Calculated properties

tetragonal MnSnSb2 (I-42d, #122) | r2SCAN+rVV10 | cell volume per atom: 32.5 Å³ per atom
orthorhombic KMo2O4F5 (Pnma, #62) | HSE06+D3 | cell volume per atom: 14.7 Å³ per atom
orthorhombic BeSiAs2 (Pmc2_1, #26) | r2SCAN+rVV10 | cell volume per atom: 18.8 Å³ per atom
orthorhombic GdFeSc30Te16S32 (Pmm2, #25) | r2SCAN+rVV10 | cell volume per atom: 24.9 Å³ per atom
FeRhSn (F-43m) | DFT (r2SCAN) | cell volume per atom: 18.2 Å³ per atom
monoclinic Bi2HgO4 (C2/m, #12) | r2SCAN+rVV10 | cell volume per atom: 16.4 Å³ per atom
MgPdBr6 (P-31c) | DFT (r2SCAN) | cell volume per atom: 28.8 Å³ per atom
trigonal LiSc2Nb6O11 (P-3m1, #164) | DFT (r2SCAN) | cell volume per atom: 12.0 Å³ per atom
cubic Sr(NO3)2 (Pa-3, #205) | DFT (r2SCAN) | cell volume per atom: 13.0 Å³ per atom; vs experiment: volume 13.23 Å³/atom (diffraction)
orthorhombic Rb2MgMn2ZnAs4 (C222, #21) | DFT (r2SCAN) | cell volume per atom: 25.6 Å³ per atom
tetragonal Hf4GaGe (I422, #97) | DFT (r2SCAN) | cell volume per atom: 19.3 Å³ per atom
orthorhombic Cs2TiTeS2 (Cmcm, #63) | DFT (r2SCAN) | cell volume per atom: 34.4 Å³ per atom